Simulation summary

Formula & Space group & Case & Theory & Average volume per atom [A^3/atom] & measured \\
\hline
triclinic C18H22As2O4 & No. 2 & - & HSE06+D3 & 10.2 & - \\
monoclinic calcium pyroniobate & No. 12 & -1% isotropic strain within the (001) plane & MACE-MPA-0 (machine-learned potential) & 16.5 & unstrained Ca2Nb2O7 (Pna21): volume 12.72 Å³/atom (diffraction) \\
triclinic Co9AgCu2 & No. 2 & -0.5% isotropic strain within the (001) plane & GGA-PBEsol & 11.1 & - \\
Co2AsO6 & P-31m & - & PET-OMat-S (machine-learned potential) & 8.9 & - \\
orthorhombic scandium(III) telluride & No. 70 & +0.5% isotropic strain within the (100) plane & r2SCAN meta-GGA & 30.6 & unstrained Sc2Te3 (Fddd): volume 29.41 Å³/atom (298 K, diffraction) \\
monoclinic Ta4V3CrFe4 & No. 10 & - & PET-OMat-S (machine-learned potential) & 13.8 & - \\
orthorhombic MgRh4Al3 & No. 65 & +1% isotropic strain within the (001) plane & PET-OMAD-S (machine-learned potential) & 13.6 & - \\
orthorhombic CaCuO2 & No. 59 & - & r2SCAN meta-GGA & 11.6 & - \\